First-principles data

Task: estimate the GGA-PBEsol result for TiGa2 (space group I4_1/amd, no. 141).
Answer: mass density 6.85 g/cc, E_hull (compound itself excluded from the hull) -24 meV atom⁻¹ and N(E_F) 0.33 per eV per atom

Q: What does PBE0 give for Ba4CaPdSi8B4O28 (space group Fmm2)?
A: The heat of formation is -2.88 eV/atom.

Q: What does DD-r2SCANH with spin-orbit coupling give for AgZn3GaSe5 (space group P1, no. 1)?
A: The computed E_gap is 2.20 eV.

Q: What does the study of a defect (r2SCAN, against HSE06's band edges, with one trapped carrier's self-interaction removed) give for Ag_{Sn} in Ba3SnO4 (space group Pmn2_1, no. 31)?
A: The formation energy of the defect with the Fermi level at mid-gap, under growth conditions that favour it is 2.20 eV.

Task: estimate the r²SCAN result for gamma-FeSi2(110) surface (remark: perhaps lowered by a distortion).
Answer: surface energy per unit area 1.54 J m-2

Task: estimate the r²SCAN result for Hf2TiN (space group Immm).
Answer: heat of formation -1.02 eV/atom

Task: estimate the r²SCAN result for SrCu4As2(0001) surface (space group R-3m, no. 166).
Answer: work function 2.38 eV

As measured, UCu2Si2 (I4/mmm) has an ordered moment of 2 μB (for U, neutron powder diffraction) and a saturation moment per atom of 0.31 μB (single crystal, 4.2 K, magnetisation).
Task: estimate the r²SCAN result for UCu2Si2 (space group I4/mmm).
Answer: site magnetic moment (max.) 2.34 Bohr magnetons, μ_0M_s 0.00 T, unsigned degree of spin polarisation at E_F 0.00 % and ferromagnetic stabilization energy relative to the lowest competing magnetic order -5 meV per magnetic atom

Task: estimate the r2SCAN+rVV10 result for pseudobrookite-type CoTi2O5.
Answer: mean atomic volume 11.3 Å³/atom

Q: What does GGA-PBEsol give for BaCu2SnSe4 (space group Ama2, no. 40)?
A: The incompressibility is 41 GPa.

Q: What does r²SCAN give for Mo24Si7P (space group Im-3, no. 204)?
A: The mean atomic volume is 14.5 Å³/atom.

Q: What does r2SCAN+rVV10 give for WOs3 (space group P6_3/mmc, no. 194)?
A: The mean atomic volume is 14.3 Å³/atom.

Task: estimate the DD-RSH-CAM result for MgAl2SiN4 (space group Pmn2_1, no. 31).
Answer: computed smallest vertical gap relative to the band gap E_g, both from DD-RSH-CAM 0.14 eV

Task: estimate the r²SCAN result for PrNi2Bi2(103) surface (space group P4/nmm, no. 129) (without spin polarization).
Answer: work function 3.97 eV

Q: What does r²SCAN give for neutral V_{In} in IrCdIn (space group Pmmm, no. 47) (in the indium-rich limit)?
A: The formation energy is 2.19 eV.

Q: What does r²SCAN give for CoCN2 (space group P6_3/mmc, no. 194)?
A: The shear elastic modulus is 39 GPa and the modulus of elasticity is 106 GPa.